Simulation summary

crystal  space group  theory  result  lab value
orthorhombic La1 O4 Ta1  Cmc21  DFT-PBEsol  atomic volume 13 A^3/atom  volume = 13.63 Å³/atom (diffraction)
tetragonal As2 Co1 Li2 V1  P-4m2  DFT-r2SCAN  density 4.83 g/cm3; energy relative to competing phases 24 meV/atom; cohesive energy 3.65 eV per atom; density of states at the Fermi level 0.30 per eV per atom  -